At the rVV10 level, AgAlP$_{2}$SSe$_{5}$ (P1) shows a formation energy of -0.31 eV per atom.
At the HSE06 level, MgNb$_{2}$O$_{6}$ (C2/m) shows a formation energy of -2.77 eV per atom. Experiment gives MgNb2O6 (Pbcn) a formation enthalpy of -2.966 eV/atom (powder, DSC heat of reaction of MgO with Nb2O5).
According to HSE06, BiIn$_{4}$NP$_{2}$ (P3m1) has a formation energy of 0.08 eV per atom.
According to PBEsol, CaCdHN (P6$_{3}$mc) has a formation energy of -0.40 eV per atom.
At the LAK level, GaAl2BP4 (Amm2) (remark: doubtful: it includes the strain energy of another functional's geometry) shows a formation energy of -0.44 eV per atom.
At the r2SCAN level, ordered Rb$_{0.5}$Li$_{0.5}$Cl (P4/nmm) shows a formation energy of -2.15 eV per atom.
At the r2SCAN+D3(BJ) level, ordered PtS$_{0.25}$Se$_{1.75}$ (P3m1) shows a formation energy of -0.45 eV per atom.
At the r2SCAN+SOC level, MoSi$_{2}$Zr$_{3}$ (Cmmm) (remark: doubtful: it includes the strain energy of another functional's geometry) shows a formation energy of -0.52 eV per atom.
According to HSE06, Cr5Ru3 (P4/mmm) has a formation energy of 0.77 eV per atom.
At the HSE06 level, S$_{4}$Sc$_{3}$ (I4/mmm) shows a formation energy of -2.12 eV per atom.
According to r2SCAN, Cu$_{2}$GaZr (Fm$\bar{3}$m) has a formation energy of -0.33 eV per atom.
At the r2SCAN+D3(BJ)-ATM level, InBi3Ta4O16 (P1) (remark: doubtful: it includes the strain energy of another functional's geometry) shows a formation energy of -2.47 eV per atom.
At the PBEsol level, Ag$_{2}$BaPtSi (I4mm) shows a formation energy of -0.37 eV per atom.
At the vdW-DF2 level, Na2MgSbH (P4/mmm) shows a formation energy of -0.34 eV per atom.
At the r2SCAN level, Ag$_{2}$I$_{4}$Zn (P$\bar{4}$2m) shows a formation energy of -0.61 eV per atom.
According to r2SCAN, WMoRhRu (Pmmm) has a formation energy of -0.06 eV per atom.
At the BEEF-vdW level, ScTaO4 (C2/m) shows a formation energy of -3.24 eV per atom.
According to HSE06, ordered SnGe$_{0.5}$Si$_{0.5}$O$_{3}$ (R3) (remark: doubtful: it includes the strain energy of another functional's geometry) has a formation energy of -1.86 eV per atom.
According to BEEF-vdW, AlGa$_{2}$La$_{4}$ (R$\bar{3}$m) has a formation energy of -0.38 eV per atom.
At the rVV10 level, F$_{8}$Mo$_{2}$O (C2/m) (remark: doubtful: the cells may be in different spin or electronic states, so their differences needn't come from the stated change) shows a formation energy of -2.52 eV per atom.
According to PBEsol, Nb4Mo3Ir (Pmmm) has a formation energy of -0.23 eV per atom.
According to HSE06, Mo$_{7}$Ta (Im$\bar{3}$m) (remark: doubtful: it includes the strain energy of another functional's geometry) has a formation energy of -0.07 eV per atom.
At the r2SCAN+D3(BJ)+SOC level, AgSn$_{4}$ (Ccce) shows a formation energy of 0.13 eV per atom.
According to PET-OMat-S (machine-learned potential), Al2P (P-3m1) has a formation energy of 0.10 eV per atom.